Computed values

| Compound | Space group | Case | measured | Theory | Remark | Result |
|---|---|---|---|---|---|---|
| Ga<sub>2</sub>SSe<sub>2</sub> | No. 44 | (001) in-plane biaxial strain of +1% | - | HSE06 hybrid DFT | - | calculated bandgap energy 2.41 eV |
| Hf<sub>2</sub>GeS<sub>4</sub>Se<sub>2</sub> | No. 8 | -0.5% strain applied along the [010] axis | - | SevenNet-0+D3(BJ) (machine-learned potential) | - | volume per atom 21.9 Å^3/atom |
| Sc2SbS | P-6m2 | - | - | DFT-LDA | - | bulk modulus 89 GPa |
| Yb<sub>2</sub>BiTe | No. 166 | - | - | HSE06 hybrid DFT | - | calculated bandgap energy 0.00 eV |
| LiBiSSe | No. 160 | - | - | r2SCAN meta-GGA | without LO-TO splitting | ω<sub>max</sub>(Γ) 250 cm⁻¹ |
| Lu<sub>2</sub>SiSe | No. 166 | - | - | r2SCAN meta-GGA | - | ΔH<sub>f</sub> -1.39 eV atom⁻¹ |
| Ni<sub>2</sub>CuAl | No. 47 | - | Ni2CuAl (alloy, Pm-3m): formation enthalpy = -155.6 kJ/mol (high-temperature direct reaction calorimetry) | DFT (PBEsol) | - | ΔH<sub>f</sub> -0.37 eV atom⁻¹ |
| HfRuBr6 | P-31m | - | - | TM | doubtful: it includes the strain energy of another functional's geometry | ΔH<sub>f</sub> -1.18 eV atom⁻¹ |
| VNi<sub>5</sub> | No. 216 | at the lattice parameters of ZrNi<sub>5</sub> | - | r2SCAN meta-GGA | - | average DOS within approximately ±0.2 eV of the Fermi level 0.914 states/eV per atom |
| ZnS | No. 186 | (0001) in-plane biaxial strain of +3% | - | SevenNet-0 (machine-learned potential) | - | strain energy 15.31 meV per atom; direction-averaged in-plane stress σ<sub>ip</sub> (positive for tension) 3.886 GPa |
| CaLu<sub>3</sub> | No. 187 | - | - | PET-OMAD-S (machine-learned potential) | - | volume per atom 29.3 Å^3/atom |
| Ba<sub>4</sub>GeP | No. 123 | - | - | PET-MAD-S 1.6 (machine-learned potential) | - | volume per atom 39.9 Å^3/atom |